First-principles data

At the r2SCAN level, Ag2SiSe3 (space group Cmc21) shows a formation energy per atom of -0.3 eV per atom. According to r2SCAN+U, K₂Zn₂Mo₃O₁₂ (space group P2₁/c) has an atomic volume of 16 Å3/atom. At the HSE06+D3 level, CrW₇S₁₆ (space group P6̄m2) shows a theoretical bandgap energy of 0.5 eV. At the r2SCAN+U level, Ca₇Ni₁₂VO₃₂ (space group P1) shows a formation energy per atom of -1.6 eV per atom. According to r2SCAN, La₃Mg₇In₄ (space group C2/m) has a magnetic moment of 0.0 μ_B/atom. At the r2SCAN level, Cu₈In₄Al₄Te₁₅S (space group P1) shows an atomic volume of 28 Å3/atom. According to DD-RSH-CAM with spin-orbit coupling, ZnAlBS4 (space group I-4) has a theoretical DD-RSH-CAM minimum direct gap minus fundamental gap of 0.04 eV. At the the study of doping limits (r2SCAN+rVV10, against HSE06's band edges) level, Ca₅Si₂N₆ (space group C2/c) shows an E_CBM − E_pin for n-type doping of 0.03 eV and a p-type Fermi level limit above Ev of 0.16 eV. At the r2SCAN level, the (101̄0) facet of Ti₃Se₃S (space group P6₃/m) shows a specific surface energy of 0.8 J/m^2. According to r2SCAN, W₃Si₄ (space group I4/mmm) has a formation energy E_f of the most favorable swap defect between two different elements of 4.44 eV. According to r2SCAN, the (0001) facet of PrAgAl₂ (space group R3̄m) (remark: on (0001), nearest to Ag and Pr) has a final-state energy for CH₄ dissociation onto adjacent sites (r2SCAN) of 0.44 eV. Experiment gives BaGaF5 (P212121) a volume of 14.02 Å³/atom (diffraction). According to r2SCAN+rVV10, BaGaF₅ (space group P2₁2₁2₁) has an atomic volume of 14 Å3/atom.